First-principles data

| Compound | Symmetry | System | Theory | Result | experiment |
|---|---|---|---|---|---|
| BiTiSbO₆ | P312 | - | vdW-DF-cx | mean atomic volume 13.1 Å³ per atom | - |
| Ba₂PI | R-3m | temperature: 300, bands: hse06, carriers: holes, doping: 19 | phonons at Γ and the response to a field (r2SCAN+rVV10) | static relative permittivity supplied to AMSET 11.8; effective polar-optical-phonon (POP) energy 23 meV | - |
| Cd₂SeS | P-4m2 | - | Slack's formula on r2SCAN's elastic constants | phonon thermal conductivity at room temperature (Slack model) 1.4 W m-1 K-1 | - |
| LiTaSF₄ | Imm2 | - | r2SCANh | net spin moment 0.00 Bohr magnetons per atom | - |
| Ga₃AlO₆ | Cm | - | HSE06, with r2SCAN's spin-orbit correction | computed photodiode Eg 4.61 eV | - |
| Na6LiSc14As7S14 | P-3 | (3-1-22) surface | r2SCAN+rVV10 | surface energy per unit area 0.69 J/m^2 | - |
| ThSi2 | I41/amd | spin-orbit: if heavy | Eliashberg theory (on r2SCAN's linear response, with PBEsol's spin-orbit correction) | coherence length ξ of the defect-free superconductor from r2SCAN, with any correction for spin-orbit interaction 120 nm; superconducting gap variation across the Fermi surface (r2SCAN, SOC-corrected where applicable) 28 %; λep⟨(ħω)²⟩ in r²SCAN, including any correction for spin–orbit coupling 422 meV² | - |
| Sr₃LuBi₃ | R3c | - | hybrid DFT (HSE06) | computed direct gap Eg^dir 1.09 eV | - |
| ScPt2Al | Fm-3m | - | r2SCAN, from the Fermi surface | average plasma frequency 6.54 eV | - |
| NiNbVO₆ | C2/m | - | DFT (r2SCAN) | computed energy band gap 1.81 eV | - |
| CaCu₂O₃ | Pmmn | - | HSE06, on the structure from r2SCAN+U+rVV10 | electronic part of the relative permittivity (εel) 4.75 | - |
| thortveitite-type Y₂Si₂O₇ | - | - | DFT (r2SCAN) | direction-averaged CLTE at room temperature (full QHA with r2SCAN) 1.7 ppm/K; fraction of the positive contribution to thermal expansion canceled by modes with negative Grüneisen parameters at room temperature (r2SCAN) 46 % | linear thermal expansion coefficient = 5.2 10⁻⁶/K (polycrystal, 295 to 1523 K, dilatometry up to 1250 °C) |
| Pt₆Si₅ (100) | P2₁/m | - | DFT (r2SCAN) | work function 4.60 eV | - |
| kyanite-type Al2GeO5 | P-1 | - | hybrid DFT (HSE06) | ΔEf -2.62 eV/atom | - |
| LiBO₂ | Pbcm | - | DFT (r2SCAN) | net spin moment 0.00 Bohr magnetons per atom | - |
| TiV₂O₆ | P4₂/mnm | - | r2SCAN+U | G 125 GPa; Young modulus 322 GPa | - |
| BaPb₂ | P6₃/mmc | - | DFT (r2SCAN) | net spin moment 0.00 Bohr magnetons per atom | - |
| GaAlO3 | P63/mmc | temperature: 300, grain: 20 | Boltzmann equation in PET-MAD, on a structure that the potential relaxed and DFT didn't | relative coherence contribution to the lattice thermal conductivity at room temperature (BTE, machine-learned potential) 5.10 %; relative weight of the four-phonon channel in the scattering of phonons that carry heat, from MLIP-based Boltzmann transport at room temperature 4.0 %; MLIP-BTE mean free path Λ50 at 50% thermal conductivity accumulation at room temperature 12.8 nm; aa component of the lattice thermal conductivity tensor at room temperature (phonon Boltzmann equation, ML interatomic potential) 11.03 W m-1 K-1; b-axis lattice thermal conductivity at room temperature (machine-learned interatomic potential, phonon BTE) 11.03 W m-1 K-1; phonon thermal conductivity along the c axis at room temperature from the BTE with an ML potential 10.69 W m-1 K-1 | - |
| Pd5Te4 | Pmm2 | - | DFT (r2SCAN) | mass density 8.35 g/cm3; energy relative to competing phases 107 meV atom⁻¹; atomisation energy per atom 3.57 eV/atom; N(EF) 0.83 per eV per atom | - |
| YBi3O6 | Ia-3 | - | DFT (r2SCAN) | mean atomic volume 16.5 Å³ per atom | - |
| MgZnBr₄ | I4₁cd | temperature: 300 | DFT (r2SCAN) | lattice thermal conductivity along the most conductive direction at room temperature (BTE, r2SCAN) 0.32 W m-1 K-1; Tr(κL)/3 of the isotopically pure material at room temperature (BTE, r2SCAN functional) 0.25 W m-1 K-1; τ_4ph⁻¹/τ_tot⁻¹ for heat-carrying modes (r2SCAN-BTE, T = 300 K) 20.9 %; κ-weighted median phonon MFP (r2SCAN, BTE, 300 K) 9.5 nm; κph,a (300 K, r2SCAN BTE) 0.22 W m-1 K-1; b-axis lattice thermal conductivity at room temperature from the Boltzmann transport equation with r2SCAN 0.22 W m-1 K-1 | - |
| LiBiSnTe3 | Imm2 | - | r2SCAN+rVV10 | mass density 6.57 g/cm3; atomisation energy per atom 3.01 eV/atom; N(EF) 0.032 per eV per atom | - |
| GeSiC₂ | P-4m2 | carriers: electrons | a model fitted to full electron-phonon transport (PBEsol, on bands fitted to HSE06's, with spin-orbit coupling) | peak directionally averaged thermoelectric power factor for electrons, predicted by a model fit to full matrix elements 61 μW/(cm K²) | - |
| In4GaN5 | Cmc21 | - | r2SCAN with the gap of HSE06, with independent particles | imaginary refractive index k of the film at 193 nm 1.23; 193 nm refractive index (RI) of the film 2.28 | - |
| Hf₃C (010) | Immm | - | r2SCAN+rVV10 | work function 3.61 eV | - |
| CdSb2 | Pna21 | temperature: 300 | DFT (r2SCAN) | lattice thermal conductivity along the c axis at room temperature (BTE, r2SCAN) 3.54 W m-1 K-1 | - |
| In2C3Te3 | P3m1 | - | hybrid DFT (HSE06) | computed energy band gap 0.11 eV | - |
| Nb₂V₃Ge | P6₃/mmc | - | DFT (r2SCAN) | G 68 GPa; Young modulus 183 GPa | - |
| BaSn4 | Cmcm | - | DFT (r2SCAN) | G 20 GPa; Young modulus 51 GPa | - |
| delafossite CuGaO₂ | R-3m | - | DFT (r2SCAN) | G 66 GPa; Young modulus 177 GPa | - |
| K₃BaTa₄O₁₂ | Im-3m | - | DFT (r2SCAN) | mass density 7.49 g/cm3; energy relative to competing phases 0 meV atom⁻¹; atomisation energy per atom 6.53 eV/atom; N(EF) 0.15 per eV per atom | - |
| Li3Ti5Co3Ni2Ge5 | I-4m2 | temperature: 600, bands: hse06, doping: 21 | Boltzmann transport at a constant relaxation time (r2SCAN's bands fitted to HSE06's, with spin-orbit coupling) | n-type Seebeck coefficient S (CRTA, n = 10²¹ cm⁻³, T = 600 K) -104 μV/K; m*_cond (n-type, n = 10²¹ cm⁻³, T = 600 K) 1.63 m0; Fermi surface complexity factor at an electron concentration of 10²¹ cm⁻³ and 600 K 1.2; maximum n-type power factor at 600 K (τ = 10 fs) 21.6 μW/(cm K²); (S²σ)_max for electron doping along the highest-PF axis (CRTA, τ = 10 fs, T = 600 K) 32.4 μW/(cm K²); n-type PF_best/PF_worst at 600 K and the optimal doping for the best axis 217.3 | - |